First-principles data

formula  space group  functional  remark  result  experimental value
rhombohedral Tb₇RhBr₁₂  R3̄  r2SCAN meta-GGA  -  aa component of the lattice thermal conductivity tensor at 300 K (BTE with r2SCAN force constants) 0.57 W/(m·K); b-axis lattice thermal conductivity at 300 K from the Boltzmann transport equation with r2SCAN 0.57 W/(m·K); κL along c at 300 K (r2SCAN-BTE) 0.58 W/(m·K); Λ at κ_cum/κL = 0.5 (r2SCAN phonon BTE, 300 K) 22.5 nm; direction-averaged phonon thermal conductivity of the isotopically pure crystal at 300 K from the Boltzmann transport equation with r2SCAN 0.57 W/(m·K); τ_4ph⁻¹/τ_tot⁻¹ for heat-carrying modes (r2SCAN-BTE, T = 300 K) 11.0 %  -
HgInPSe  R3m  r2SCAN meta-GGA  -  aa component of the lattice thermal conductivity tensor at 300 K (BTE with r2SCAN force constants) 2.48 W/(m·K); b-axis lattice thermal conductivity at 300 K from the Boltzmann transport equation with r2SCAN 2.48 W/(m·K); κL along c at 300 K (r2SCAN-BTE) 1.31 W/(m·K); Λ at κ_cum/κL = 0.5 (r2SCAN phonon BTE, 300 K) 15.7 nm; direction-averaged phonon thermal conductivity of the isotopically pure crystal at 300 K from the Boltzmann transport equation with r2SCAN 2.10 W/(m·K); τ_4ph⁻¹/τ_tot⁻¹ for heat-carrying modes (r2SCAN-BTE, T = 300 K) 30.0 %  -
tetragonal CuIn₃Sb₂Te₂  P4̄m2  r²SCAN+rVV10  -  aa component of the lattice thermal conductivity tensor at 300 K (BTE with r2SCAN force constants) 7.55 W/(m·K); b-axis lattice thermal conductivity at 300 K from the Boltzmann transport equation with r2SCAN 7.55 W/(m·K); κL along c at 300 K (r2SCAN-BTE) 5.83 W/(m·K); Λ at κ_cum/κL = 0.5 (r2SCAN phonon BTE, 300 K) 114.6 nm; direction-averaged phonon thermal conductivity of the isotopically pure crystal at 300 K from the Boltzmann transport equation with r2SCAN 7.03 W/(m·K); τ_4ph⁻¹/τ_tot⁻¹ for heat-carrying modes (r2SCAN-BTE, T = 300 K) 19.8 %  -
tetragonal SrTh₂Te₅  I4/mcm  r²SCAN+rVV10  -  aa component of the lattice thermal conductivity tensor at 300 K (BTE with r2SCAN force constants) 0.70 W/(m·K); b-axis lattice thermal conductivity at 300 K from the Boltzmann transport equation with r2SCAN 0.70 W/(m·K); κL along c at 300 K (r2SCAN-BTE) 0.27 W/(m·K); Λ at κ_cum/κL = 0.5 (r2SCAN phonon BTE, 300 K) 6.1 nm; direction-averaged phonon thermal conductivity of the isotopically pure crystal at 300 K from the Boltzmann transport equation with r2SCAN 0.56 W/(m·K); τ_4ph⁻¹/τ_tot⁻¹ for heat-carrying modes (r2SCAN-BTE, T = 300 K) 19.4 %  -
tetragonal ordered Mg₀.₅Hg₀.₂₅Zn₀.₂₅Se  I4̄2m  r2SCAN meta-GGA  -  aa component of the lattice thermal conductivity tensor at 300 K (BTE with r2SCAN force constants) 2.73 W/(m·K); b-axis lattice thermal conductivity at 300 K from the Boltzmann transport equation with r2SCAN 2.73 W/(m·K); κL along c at 300 K (r2SCAN-BTE) 2.22 W/(m·K); Λ at κ_cum/κL = 0.5 (r2SCAN phonon BTE, 300 K) 51.2 nm; direction-averaged phonon thermal conductivity of the isotopically pure crystal at 300 K from the Boltzmann transport equation with r2SCAN 2.62 W/(m·K); τ_4ph⁻¹/τ_tot⁻¹ for heat-carrying modes (r2SCAN-BTE, T = 300 K) 23.8 %  -
CuAu-ordered InAlAs2  P-4m2  r2SCAN meta-GGA  -  aa component of the lattice thermal conductivity tensor at 300 K (BTE with r2SCAN force constants) 27.92 W/(m·K); b-axis lattice thermal conductivity at 300 K from the Boltzmann transport equation with r2SCAN 27.92 W/(m·K); κL along c at 300 K (r2SCAN-BTE) 20.48 W/(m·K); Λ at κ_cum/κL = 0.5 (r2SCAN phonon BTE, 300 K) 209.9 nm; direction-averaged phonon thermal conductivity of the isotopically pure crystal at 300 K from the Boltzmann transport equation with r2SCAN 25.50 W/(m·K); τ_4ph⁻¹/τ_tot⁻¹ for heat-carrying modes (r2SCAN-BTE, T = 300 K) 13.6 %  -
monoclinic Mg₂Ge₃O₈  C2/m  r2SCAN meta-GGA  -  aa component of the lattice thermal conductivity tensor at 300 K (BTE with r2SCAN force constants) 14.43 W/(m·K); b-axis lattice thermal conductivity at 300 K from the Boltzmann transport equation with r2SCAN 18.55 W/(m·K); κL along c at 300 K (r2SCAN-BTE) 24.52 W/(m·K); Λ at κ_cum/κL = 0.5 (r2SCAN phonon BTE, 300 K) 83.4 nm; direction-averaged phonon thermal conductivity of the isotopically pure crystal at 300 K from the Boltzmann transport equation with r2SCAN 19.56 W/(m·K); τ_4ph⁻¹/τ_tot⁻¹ for heat-carrying modes (r2SCAN-BTE, T = 300 K) 3.0 %  -
cadmium telluride (CdTe)  -  r²SCAN+rVV10  -  aa component of the lattice thermal conductivity tensor at 300 K (BTE with r2SCAN force constants) 5.39 W/(m·K); b-axis lattice thermal conductivity at 300 K from the Boltzmann transport equation with r2SCAN 5.39 W/(m·K); κL along c at 300 K (r2SCAN-BTE) 5.39 W/(m·K); Λ at κ_cum/κL = 0.5 (r2SCAN phonon BTE, 300 K) 147.9 nm; direction-averaged phonon thermal conductivity of the isotopically pure crystal at 300 K from the Boltzmann transport equation with r2SCAN 5.52 W/(m·K); τ_4ph⁻¹/τ_tot⁻¹ for heat-carrying modes (r2SCAN-BTE, T = 300 K) 36.6 %  thermal conductivity = 6.3 W/(m K), thermal conductivity = 0.06 W/(cm K) (298 K, approximate value)
monoclinic AgCd₂GaSe₂S₂  Cm  r²SCAN+rVV10  -  aa component of the lattice thermal conductivity tensor at 300 K (BTE with r2SCAN force constants) 0.78 W/(m·K); b-axis lattice thermal conductivity at 300 K from the Boltzmann transport equation with r2SCAN 1.19 W/(m·K); κL along c at 300 K (r2SCAN-BTE) 0.91 W/(m·K); Λ at κ_cum/κL = 0.5 (r2SCAN phonon BTE, 300 K) 9.6 nm; direction-averaged phonon thermal conductivity of the isotopically pure crystal at 300 K from the Boltzmann transport equation with r2SCAN 0.97 W/(m·K); τ_4ph⁻¹/τ_tot⁻¹ for heat-carrying modes (r2SCAN-BTE, T = 300 K) 31.8 %  -
Ca2MnAs2  Ibam  r²SCAN+rVV10  without scattering by spins  aa component of the lattice thermal conductivity tensor at 300 K (BTE with r2SCAN force constants) 3.51 W/(m·K); b-axis lattice thermal conductivity at 300 K from the Boltzmann transport equation with r2SCAN 2.61 W/(m·K); κL along c at 300 K (r2SCAN-BTE) 4.58 W/(m·K); direction-averaged phonon thermal conductivity of the isotopically pure crystal at 300 K from the Boltzmann transport equation with r2SCAN 3.58 W/(m·K); largest principal value of the r2SCAN BTE lattice thermal conductivity tensor at 300 K 4.58 W/(m·K)  -
tetragonal BeZnSn₂As₄  I4̄2m  r²SCAN+rVV10  -  aa component of the lattice thermal conductivity tensor at 300 K (BTE with r2SCAN force constants) 21.88 W/(m·K); b-axis lattice thermal conductivity at 300 K from the Boltzmann transport equation with r2SCAN 21.88 W/(m·K); κL along c at 300 K (r2SCAN-BTE) 17.68 W/(m·K); Λ at κ_cum/κL = 0.5 (r2SCAN phonon BTE, 300 K) 216.5 nm; direction-averaged phonon thermal conductivity of the isotopically pure crystal at 300 K from the Boltzmann transport equation with r2SCAN 21.58 W/(m·K); τ_4ph⁻¹/τ_tot⁻¹ for heat-carrying modes (r2SCAN-BTE, T = 300 K) 10.0 %  -
half-Heusler TiNiSn  F-43m  r²SCAN+rVV10  -  aa component of the lattice thermal conductivity tensor at 300 K (BTE with r2SCAN force constants) 18.60 W/(m·K); b-axis lattice thermal conductivity at 300 K from the Boltzmann transport equation with r2SCAN 18.60 W/(m·K); κL along c at 300 K (r2SCAN-BTE) 18.60 W/(m·K); Λ at κ_cum/κL = 0.5 (r2SCAN phonon BTE, 300 K) 107.2 nm; direction-averaged phonon thermal conductivity of the isotopically pure crystal at 300 K from the Boltzmann transport equation with r2SCAN 19.69 W/(m·K); τ_4ph⁻¹/τ_tot⁻¹ for heat-carrying modes (r2SCAN-BTE, T = 300 K) 3.1 %  thermal conductivity = 9.3 W/(m K) (300 K), thermal conductivity = 9.3 W/(m K) (half-Heusler, 298 K)